Simulation summary

We ran DFT-PBEsol on the strontium ruthenium oxide SrRu2O6 (space group P-31m) (-4.5% biaxial strain parallel to (0001)) (remark: without LO-TO splitting) and found that its highest phonon wavenumber at q = 0 (without LO–TO splitting) is 633 cm-1. When unstrained SrRu2O6 (layered hexagonal, Ru honeycomb, P-31m) is measured, the highest zone-centre phonon is 632.5 cm⁻¹ (powder, 300 K, polarized Raman).
We ran rSCAN on the zirconium boride Zr3B4 (space group Immm) (remark: doubtful: it includes the strain energy of another functional's geometry) and found that its heat of formation is -0.89 eV per atom.
We ran DFT-r2SCAN on Cs2Au2Te5Se (space group C2) and found that its volume is 38.9 Å3/atom.
We ran DFT-r2SCAN on ZnIn2O2Se2 (space group C2) and found that its heat of formation is -1.05 eV per atom.
We ran DFT-PBEsol on cristobalite-type BAsO4 (space group I-4) (-1.2% biaxial strain parallel to (110)) (remark: without LO-TO splitting) and found that its highest phonon wavenumber at q = 0 (without LO–TO splitting) is 941 cm-1.
We ran HISS on the lanthanum rhodium germanide La2RhGe (space group Amm2) and found that its volume is 25.4 Å3/atom.
We ran DFT-PBEsol on Ta2Si3C4Ge (space group I-4m2) (-3% biaxial strain parallel to (110)) (remark: without LO-TO splitting) and found that its highest phonon wavenumber at q = 0 (without LO–TO splitting) is 787 cm-1.
When the mercury nitride HgN6 (space group C2) (lattice parameters set to ZnN6 values) is calculated with DFT-HSE06 (remark: doubtful: two programs disagree under PBEsol), the computed E_gap is 3.33 eV.